At the r2SCAN meta-GGA level, the (114) facet of Ba₂Mg₃Si₄ [C2/m] shows a vacuum work function of 3.47 eV.
At the r2SCAN meta-GGA level, K2ZnGe2O6 [C2221] shows a maximum phonon frequency ω_max at the Gamma point (no NAC) of 860 cm⁻¹, a relative contribution of the most intense infrared peak in the range 770–1250 cm⁻¹ to the total intensity of the whole spectrum of 12 %, an integrated molar absorption coefficient of the strongest IR line from 770 to 1250 cm⁻¹ of 599 km/mol per formula unit, a volume-normalized sum of IR mode intensities from 770 to 1250 cm⁻¹ of 4.91 km/mol per Å³ and a wavenumber of the most intense infrared band in the 770–1250 cm⁻¹ region of 774 cm⁻¹.
At the Boltzmann equation in r²SCAN level, kesterite Ag₂FeSnS₄ (remark: without scattering by spins) shows a ratio of largest to smallest principal lattice thermal conductivity at 300 K from the phonon Boltzmann equation at the r²SCAN level of 1.01, a lowest principal lattice thermal conductivity at 300 K from the phonon Boltzmann equation with r2SCAN force constants of 1.02 W/m-K and a mean κ_lat at T = 300 K obtained by solving the phonon Boltzmann equation with r2SCAN force constants of 1.02 W/m-K.
According to r2SCAN meta-GGA, LaNi₂Zn₅ [Immm] has a mass density of 7.45 g/cm3, a signed distance to the hull of all other phases (positive above) of 54 meV atom⁻¹, an E_coh per atom of 2.86 eV/atom and a total density of states (TDOS) at EF of 0.52 per eV per atom.
At the r²SCAN+rVV10 level, Ba₄Sb₂O [I4mm] shows a shear modulus of elasticity of 21 GPa and a Young's modulus E of 53 GPa.
According to r2SCAN meta-GGA, the (010) facet of Ca₂Zn₇Ga [Amm2] has a surface energy of 0.98 J m-2.
At the r2SCAN meta-GGA level, antiperovskite Y₃AlC shows a T_vis (daylight, 10 nm thick film) of 24 %, a localized surface plasmon resonance quality factor −ε1/ε2 at 633 nm of 0.00, a spectral reflectance at 633 nm of 43 %, a reflectance contrast between polarisations at 633 nm of 0 points, a ⟨ε2^inter⟩ (λ = 800–2500 nm) of 17.4 and an average C_abs/V of a small sphere in water (λ = 700–1350 nm) of 4.9 μm² per μm³.
According to r²SCAN+rVV10, Ca₅Au₂ [C2/c] has a total magnetic moment per atom of 0.00 μB/atom.
According to r2SCAN meta-GGA, Mg2GaSbO6 [R3] has a total (electronic + ionic) dielectric constant of 11.4.
At the r2SCAN meta-GGA level, Ba₂MoO₄ [I4/mmm] shows a mean atomic volume of 15.7 Å³/atom.
According to HSE06 hybrid DFT, Hg2SnSiP4 [I-4] has a total magnetic moment per atom of 0.00 μB/atom.
According to r2SCAN meta-GGA, GdFe₂Ge₂ [I4/mmm] has a formation energy of -0.45 eV/atom.
At the r2SCAN meta-GGA level, PbZn₂SiN₄ [Pmn2₁] shows a bulk modulus B0 of 165 GPa.
At the HSE06 hybrid DFT level, BaSeF [Cmce] shows a computed band gap Eg of 2.01 eV.
According to r²SCAN+rVV10, thallium tungstate [C2] has a total magnetic moment per atom of 0.00 μB/atom.
According to r2SCAN meta-GGA, Hf₂MoIr [Fm-3m] has a mass density of 15.39 g/cm3, a signed distance to the hull of all other phases (positive above) of 10 meV atom⁻¹, an E_coh per atom of 7.05 eV/atom and a total density of states (TDOS) at EF of 0.98 per eV per atom.
At the r²SCAN with the coupling to phonons level, Sc₃Se₄ [Cmmm] shows a Sommerfeld coefficient γ (r2SCAN, SOC-corrected where applicable) of 5.93 mJ/(mol K²).
At the r2SCAN meta-GGA level, α-aluminum arsenate shows a bulk modulus B0 of 34 GPa. Experiment gives it a bulk modulus of 36 GPa (low-quartz type, single crystal, single-crystal X-ray diffraction in diamond-anvil cell).
According to r2SCAN meta-GGA, NaTl-type LiGa has a phonon-limited resistivity at 300 K along the most conductive direction (r2SCAN, with any spin-orbit correction) of 37.64 μΩ cm.
According to HSE06 hybrid DFT, sulvanite copper tantalum sulfide has a computed band gap Eg of 2.98 eV. When it is measured, the band gap is 2.83 eV (powder, optical spectroscopy).
At the r2SCAN meta-GGA level, Sc4As3S [Pm-3m] shows a r2SCAN resistivity of a square wire of width 8 nm at 300 K, including any spin-orbit correction of 37.6 μΩ cm, a Drude relaxation time at 300 K (r2SCAN, with any spin-orbit correction) of 18.7 fs, a ρph(77 K) from Ziman's formula (r2SCAN, with any SOC correction) of 1.95 μΩ cm, a plasma energy ħω_p calculated with r2SCAN, including any SOC shift of 3.69 eV, a phonon-limited temperature coefficient of resistivity α (300 K) of 0.388 % per K and a maximum-to-minimum directional resistivity ratio from r2SCAN with any spin-orbit coupling correction of 1.00.
According to r2SCAN meta-GGA, CsNa₆Hg₄ [P4/mmm] has a bulk modulus B0 of 11 GPa.
At the r2SCAN meta-GGA level, PuNiIn₅ [P4/mmm] shows a shear modulus of elasticity of 40 GPa and a Young's modulus E of 101 GPa.
At the r²SCAN+rVV10 level, Sc₄Bi₃Se [P-6m2] shows a mean atomic volume of 25.6 Å³/atom.
According to r2SCAN meta-GGA, LiV₃O₆ [R3] has a bulk modulus B0 of 169 GPa.
At the phonons at Γ and the response to a field (r²SCAN) level, ScInO3 [P63cm] shows a low-frequency dielectric constant used as input to AMSET of 20.6 and an effective polar phonon energy of 65 meV.
According to the Bethe-Salpeter equation (on r²SCAN's bands), Sc₁₁Nb₃O₂₄ [P1] has a Bethe-Salpeter binding energy Eb of the first singlet exciton of 0.795 eV, a ΔEST of 84.1 meV, a lowest bright exciton oscillator strength for optimally polarised light of 0.64 per nm³, a first bright exciton's total oscillator strength of 0.21 per nm³, an energy of the first non-dark singlet exciton relative to the lowest singlet of 0.000 meV and a first bright exciton energy above S1 of 164 meV.
According to r2SCAN meta-GGA, the (010) facet of Cu₂MgGeSeS₃ [Cm] has a surface energy of 0.69 J m-2.
According to r²SCAN, for the best-conducting or the mean polarisation, In₃Se₄ [R-3m] (wavelength: 633, thickness: 10) has a lowest plasmon energy ħω_p (highest-conductivity or averaged polarization) of 1.26 eV and a photon energy at which the imaginary part of the interband dielectric function reaches 1 (highest-conductivity polarization or polarization average) of 1.24 eV.
At the r²SCAN+rVV10 level, the (10-11) facet of trigonal magnesium bismuthide shows a surface energy of 0.58 J m-2.
At the HSE06 hybrid DFT level, KSbP2S6 [P21] shows a lattice thermal conductivity (LTC) along the highest-LTC direction, HSE06-BTE, 300 K of 0.46 W/m-K.
At the r2SCAN meta-GGA level, Ca₂Ge₇O₁₆ [P-4b2] shows a mean atomic volume of 12.0 Å³/atom. In the lab, it shows a volume of 11.92 Å³/atom (295 K, diffraction).